Simulation summary

NaAgF4 in I4/mcm was studied in DFT (PBE), where its enthalpy of formation equals -1.71 eV per atom.
Ag2 Se1 in No. 15 was studied in r2SCAN meta-GGA, where its enthalpy of formation equals -0.11 eV per atom. When Ag2 Se1 (P212121) is measured, the formation enthalpy is -43 kJ/mol (298 K, thermochemical tables).
Br6 Mn1 Na1 Ti1 in No. 149 was studied in r2SCAN+U+rVV10, where its enthalpy of formation equals -1.44 eV per atom.
Within r2SCAN+U, Fe1 Na1 O2 in No. 82 is found to have an enthalpy of formation of -1.70 eV per atom. In experiments on Fe1 Na1 O2 (orthorhombic, Pna21), the formation enthalpy is -698.3 kJ/mol, or -1.809 eV/atom (298 K).
Within r2SCAN+U+rVV10, SrFeScO4 in Pmn21 is found to have an enthalpy of formation of -2.75 eV per atom.
Within HSE06 hybrid DFT, Be2 Cs2 O6 Rb1 Ta1 in No. 164 is found to have an enthalpy of formation of -2.32 eV per atom.
Within DFT (PBE), Mn3 S16 in No. 1 is found to have an enthalpy of formation of -0.24 eV per atom.
Within r2SCAN+rVV10, Cl1 F2 Rb1 in No. 140 is found to have an enthalpy of formation of -1.84 eV per atom.
Within r2SCAN+rVV10, C3 Cl6 in No. 8 is found to have an enthalpy of formation of -0.11 eV per atom.
Within DFT (PBE), Ge1 Si1 Th1 in No. 63 is found to have an enthalpy of formation of -0.59 eV per atom.
B2 Bi1 Fe1 O6 in No. 148 was studied in r2SCAN+U, where its enthalpy of formation equals -2.13 eV per atom.
Within DFT (PBE), orthorhombic Na2CrO4 is found to have an enthalpy of formation of -1.96 eV per atom. In experiments on Na2CrO4 (Cmcm), the formation enthalpy is -1342.2 kJ/mol (298 K).
Within r2SCAN meta-GGA, Ag1 Br3 Na1 in No. 14 is found to have an enthalpy of formation of -0.90 eV per atom.
Within r2SCAN+rVV10, Au2 Mg1 O6 in No. 162 is found to have an enthalpy of formation of -0.56 eV per atom.
Within r2SCAN+U, Mn1 O1 in No. 45 is found to have an enthalpy of formation of -1.91 eV per atom. When Mn1 O1 (cubic, Fm-3m) is measured, the formation enthalpy is -385.1 kJ/mol (298 K).
As2 Mn5 Te2 in No. 164 was studied in r2SCAN+rVV10, where its enthalpy of formation equals -0.43 eV per atom.